Cs2CO3 (P21/c): theory against experiment

Static dielectric constant
- calculated, r2SCAN meta-GGA: 8.67
- measured: 6.53 (291 K, at 0.2 MHz)

Volume
- calculated, HSE06+D3: 20.42 Å³/atom
- calculated, PET-MAD (a learned potential that was trained on r2SCAN), at its own relaxed structure and not DFT's: 21.68 Å³/atom
- calculated, DFT-LDA: 19.15 Å³/atom
- calculated, DFT (PBEsol): 20.9 Å³/atom
- calculated, r2SCAN meta-GGA: 21.17 Å³/atom
- calculated, r2SCANh: 21.1 Å³/atom
- calculated, revPBE: 24.54 Å³/atom
- calculated, optB86b-vdW: 20.56 Å³/atom
- calculated, HSE06 hybrid DFT: 21.88 Å³/atom
- calculated, PBE0: 22.04 Å³/atom
- calculated, BLYP: 24.06 Å³/atom
- calculated, HSEsol: 20.51 Å³/atom
- calculated, DFT (PBE): 22.71 Å³/atom
- calculated, AM05: 22.11 Å³/atom
- measured: 21.21 Å³/atom (diffraction)

Formation energy
- calculated, HSE06 hybrid DFT: -1.778 eV/atom
- calculated, MACE-MPA-0 (a learned potential that was trained on PBE), at its own relaxed structure and not DFT's: -1.681 eV/atom
- calculated, PET-OMat (a learned potential that was trained on PBE), at its own relaxed structure and not DFT's: -1.741 eV/atom
- calculated, PBE0: -1.791 eV/atom
- calculated, DFT (PBE): -1.739 eV/atom
- calculated, r2SCAN+rVV10: -1.94 eV/atom
- calculated, r2SCAN meta-GGA: -1.882 eV/atom
- calculated, PET-OMATPES (a learned potential that was trained on r2SCAN), at its own relaxed structure and not DFT's: -1.856 eV/atom
- calculated, BEEF-vdW: -1.78 eV/atom
- calculated, DFT (PBEsol): -1.814 eV/atom
- calculated, r2SCAN+D3: -1.918 eV/atom
- calculated, DFT-LDA: -2.015 eV/atom
- calculated, RPBE: -1.625 eV/atom
- calculated, SCAN: -1.912 eV/atom
- measured: -1119 kJ/mol, or -1.933 eV/atom (formation enthalpy, 298 K)

Density
- calculated, r2SCAN+rVV10: 4.45 g/cm³
- calculated, r2SCAN meta-GGA: 4.26 g/cm³
- measured: 4.24 g/cm³ (monoclinic, 298 K)
- measured: 4.2 g/cm³ (298 K)
- measured: 4.11 g/cm³